Computed values

r²SCAN+rVV10 predicts that the (221) surface of Tl2Mg8Te9 (space group Pm-3m) has a surface energy per unit area of 0.39 J m⁻².
r²SCAN+U, with HSE06's ε∞ gives SrCu2O3 (space group Cmmm) a static dielectric constant ε0 of 10.0.
r²SCAN+rVV10 with independent particles and HSE06's gap, at long wavelengths predicts that barium terbium sulfide (BaTb2S4) (space group Pnma) has an independent-particle birefringence Δn in the long-wavelength limit of 0.050 and a long-wavelength refractive index (IPA) of 2.35.
r²SCAN+U predicts that gadolinium orthoferrite (GdFeO3) has a formation energy per atom of -2.81 eV/atom. Experiment gives it a formation enthalpy of -1360 kJ/mol (298.15 K, solid-state electrochemical cells and DSC).
HSE06 with spin-orbit coupling predicts that cesium lead fluoride (space group Amm2) has a linear spin-splitting coefficient at the conduction band minimum (HSE06) of 1.76 eV Å, a HSE06 overall share of conduction-band-edge spins along a single axis of 54 %, an Eg^dir − Eg (HSE06+SOC) of 0.02 eV, an overall single-axis fraction of the VBM spin texture (HSE06) of 54 %, a valley splitting Δv of the valence band edge at the HSE06 level of 0.000 meV and a relative weight of the Rashba component in the HSE06 conduction-band-edge spin texture of 79 %.
Boltzmann equation in PET-MAD, on a structure that the potential relaxed and DFT didn't predicts that ordered Mg0.5Zn0.5S (space group I-42d) (temperature: 300) has a relative coherence contribution to the lattice thermal conductivity at room temperature (BTE, machine-learned potential) of 1.11 %, a four-phonon scattering fraction for heat-carrying phonons at room temperature (BTE, MLIP) of 8.4 %, a phonon mean-free-path at a normalised accumulated thermal conductivity of 0.5 at room temperature (Peierls–Boltzmann equation, ML interatomic potential) of 186.2 nm, a BTE-calculated a-axis lattice thermal conductivity κL at room temperature using a machine learning potential (MLP) of 16.90 W/(m K), a lattice thermal conductivity along the b axis at room temperature from the Boltzmann transport equation with a machine-learning potential of 16.90 W/(m K) and a lattice thermal conductivity κL in the c direction at room temperature from the phonon BTE with a machine learning interatomic potential of 16.79 W/(m K).
HSE06+D3 predicts that AgGaSi2P4 (space group I-42m) has a calculated min. direct gap of 1.38 eV and a ρ of 3.94 g cm⁻³.
optB86b-vdW gives half-Heusler HfCoSb a cell volume per atom of 18.2 Å³ per atom.
DFT (r2SCAN) predicts that the (102) facet of Ca2MgZn4ON4 (space group P2_1/m) has a surface energy per unit area of 1.10 J m⁻².
r²SCAN+rVV10 predicts that Tl4Ge7S3 (space group P-3m1) has a formation energy per atom of -0.21 eV/atom.
DFT (r2SCAN) predicts that Zr2AsP (space group P63/mmc) has a formation energy per atom of -1.50 eV/atom.
DFT (r2SCAN) gives tin niobate (space group Pmm2) a net spin moment of 0.00 Bohr magnetons per atom.